DFT results

Within EV93, the neutral Al_i defect in LaAlTa2O8 (space group Cm, monoclinic) (calculated in a cell of 24 atoms) is found to have a calculated largest Eg near the Fermi energy of 1.926 eV and a calculated E_gap (HOMO-LUMO) of 0.244 eV.
Experiment gives Lu2Si2O7 (C2/m) an optical gap of 7.15 eV (10 K, exciton peak in synchrotron VUV luminescence excitation). C-type lutetium disilicate was studied in r²SCAN+D3(BJ), where its calculated largest Eg near the Fermi energy equals 5.333 eV and its calculated E_gap (HOMO-LUMO) equals 5.333 eV.
Within PBEsol+D3(BJ), Mg substituting for Na in Na4BeAlSi4O12Cl (space group I-4) (1 in 8) is found to have a calculated largest Eg near the Fermi energy of 4.497 eV and a calculated E_gap (HOMO-LUMO) of 0.000 eV.
Within PBEsol+D3(BJ), the neutral Na_i defect in Na3InCl6 (space group R-3, rhombohedral) (calculated in a cell of 30 atoms) is found to have a calculated largest Eg near the Fermi energy of 2.571 eV and a calculated E_gap (HOMO-LUMO) of 0.109 eV.
Within DFT-HSE06, the I_Se defect (site 1 of 3) in Cs2GeSe3 (space group C2/m, monoclinic) (1 out of 18) is found to have a calculated largest Eg near the Fermi energy of 1.503 eV, a calculated E_gap (HOMO-LUMO) of 0.687 eV, a total magnetic moment per cell of 1 μ_B and a highest spin moment of any atom of 0.123 μ_B.
The neutral V_O defect (site 8 of 8) in ZrTiGe2O8 (space group Cm, monoclinic) (calculated in a cell of 36 atoms) was studied in DFT-r2SCAN, where its calculated largest Eg near the Fermi energy equals 2.918 eV and its calculated E_gap (HOMO-LUMO) equals 0.510 eV.
Within rVV10, the Zn_Al defect (next to 4 P) in InAl3P3Sb (space group R3m, rhombohedral) (1 out of 12) (remark: doubtful: the moment doesn't fit the electron count, so bands are partly filled on this k-mesh) is found to have a calculated largest Eg near the Fermi energy of 0.482 eV and a calculated E_gap (HOMO-LUMO) of 0.000 eV.
The Cs_Rb defect in RbPO2H2 (space group Pnma, orthorhombic) (12.5% Cs doping) was studied in B1WC, where its calculated largest Eg near the Fermi energy equals 6.590 eV and its calculated E_gap (HOMO-LUMO) equals 6.590 eV.
The Mn_Ag defect (3-fold site) in Ag2SiS3 (space group P21/c, monoclinic) (1 out of 8) was studied in DFT-PBEsol, where its calculated largest Eg near the Fermi energy equals 0.447 eV and its calculated E_gap (HOMO-LUMO) equals 0.000 eV.
In experiments on undoped SnS2 (2H polytype, hexagonal layered, P-3m1), the band gap is 2.25 eV (single crystal, 300 K, FTIR optical absorption). Within TPSSh, the Si_Sn defect in 2H-stannic sulfide (5.56% Si doping) is found to have a calculated largest Eg near the Fermi energy of 2.133 eV and a calculated E_gap (HOMO-LUMO) of 2.133 eV.
In experiments on undoped Mg2SiO4 (Pnma), the optical gap is 8.4 eV (optical absorption and reflectivity). Within DFT-HSE06, the Ta_Mg defect (4-fold site) in dimagnesium silicate (Mg2SiO4) (space group Cmc21, orthorhombic) (1 out of 12) is found to have a calculated largest Eg near the Fermi energy of 2.992 eV, a calculated E_gap (HOMO-LUMO) of 2.669 eV, a total magnetic moment per cell of 1 μ_B and a highest spin moment of any atom of 0.555 μ_B.
Within SOGGA, the neutral V_O defect (site 3 of 3) in GeAl2O4 (space group Ama2, orthorhombic) (calculated in a cell of 42 atoms) is found to have a calculated largest Eg near the Fermi energy of 2.805 eV and a calculated E_gap (HOMO-LUMO) of 2.805 eV.
B substituting for Zn in PbZn3S4 (space group P-43m) (1 in 12) was studied in DFT (LDA), where its calculated largest Eg near the Fermi energy equals 0.542 eV and its calculated E_gap (HOMO-LUMO) equals 0.000 eV.
The O_N defect (next to 4 Ge) in HfGe5N8 (space group R-3m, rhombohedral) (1 out of 16) was studied in DFT (LDA), where its calculated largest Eg near the Fermi energy equals 0.602 eV and its calculated E_gap (HOMO-LUMO) equals 0.000 eV.
In experiments on undoped Cu2ZnSiS4 (wurtz-stannite, Pmn21), the band gap is 2.99 eV (indirect, E perpendicular to c, extrapolated to 0 K). The Te_S defect in stannite CZSiS (1 out of 16) was studied in DFT-HSE06, where its calculated largest Eg near the Fermi energy equals 2.026 eV and its calculated E_gap (HOMO-LUMO) equals 2.026 eV.
Within evGW@r²SCAN, Rb4IrO4 (space group I4/m, tetragonal) (remark: not the ground state) is found to have a calculated largest Eg near the Fermi energy of 3.707 eV and a calculated E_gap (HOMO-LUMO) of 3.707 eV.